| compound | space group | system | theory | remark | V/N [Å^3/atom] | experimental value |
|---|---|---|---|---|---|---|
| C4 Hf1 Mo2 Ti1 | C2/m, monoclinic | -1% uniaxial strain parallel to [010] | GGA-PBE | - | 11 | - |
| Al6 Ta1 W1 | P4/mmm, tetragonal | - | EAM (force field) | - | 17 | - |
| O3 Pb1 Zr1 | P4mm, tetragonal | under biaxial strain of +1.5% in the (100) plane | CHGNet 0.3.0 (machine-learned potential) | - | 16 | unstrained O3 Pb1 Zr1 (Pbam): volume = 14.27 Å³/atom (100 K, diffraction) |
| umangite (Cu3Se2) | - | under biaxial strain of +2% in the (001) plane | r²SCAN | - | 18 | unstrained Cu3Se2 (P-421m): volume = 17.56 Å³/atom (diffraction) |
| Se1 Zn1 | R3m, rhombohedral | - | CHGNet 0.3.0 (machine-learned potential) | - | 24 | Se1 Zn1 (F-43m): volume = 22.76 Å³/atom (diffraction) |
| As1 In3 P2 | Pmm2, orthorhombic | - | r²SCAN | - | 27 | - |
| t-HfO2 | - | - | GGA-PBEsol | - | 11 | HfO2 (P21/c): volume = 11.53 Å³/atom (diffraction) |
| wurtzite GaAs | P63mc | +1.5% biaxial strain in the (0001) plane | PBEsol+D3 | - | 23 | unstrained GaAs (F-43m): volume = 22.59 Å³/atom (diffraction) |
| Mo2 Re1 Se8 W1 | Pmm2, orthorhombic | under biaxial strain of +1% in the (010) plane | GFN1-xTB (tight binding) | doubtful: it relaxed to a cell whose proportions differ from the given one's by over 8% | 20 | - |
| Ge3 O8 Zr1 | C2/m, monoclinic | - | GGA-PBEsol | - | 10 | - |
| CrTiVN3 | P3m1 | - | GGA-PBE | doubtful | 9 | - |
| MnZn | Pm-3m | - | SevenNet-l3i5 (machine-learned potential) | not the ground state | 14 | volume = 14.47 Å³/atom (diffraction) |
| Bi1 La1 O6 Sc1 Ti1 | Pm, monoclinic | pressure: 2 GPa | GGA-PBEsol | - | 14 | - |
| Al1 Ga2 In1 O6 | Cm, monoclinic | -1% uniaxial strain parallel to [100] | SevenNet-l3i5 (machine-learned potential) | - | 11 | - |
| Fe2Ni | I4/mmm | started as I4/mmm | WC | - | 11 | - |
| Ca1 P1 Pb2 Sb1 | P3m1, trigonal | - | PET-MAD-S 1.6 (machine-learned potential) | - | 31 | - |
| FeNiB2 | Pmn21 | +2% biaxial strain in the (001) plane | PET-OMAD-S (machine-learned potential) | - | 8 | - |
| C1 N1 Zr2 | R-3m, rhombohedral | under biaxial strain of -0.75% in the (0001) plane | GGA-PBEsol | - | 12 | - |
| Ta2TiC3 | P-3m1 | -2.25% biaxial strain in the (11-20) plane | r²SCAN | - | 10 | - |
| N5 Nb1 Ti4 | C2/m, monoclinic | under biaxial strain of +0.75% in the (100) plane | GFN1-xTB (tight binding) | - | 9 | - |
| MoTaS2Se2 | P-6m2 | - | PBE+D3(BJ) | - | 19 | - |
| Mo3 Nb2 | C2/m, monoclinic | - | GGA-PBEsol | - | 16 | - |
| H2 O1 | P4_2nm, tetragonal | +1.2% uniaxial strain parallel to [001] | LDA | - | 5 | unstrained H2 O1 (R-3): volume = 8.32 Å³/atom (diffraction) |
| PtNiGeSi | Pm | +2% biaxial strain in the (100) plane | GGA-PBEsol | - | 14 | - |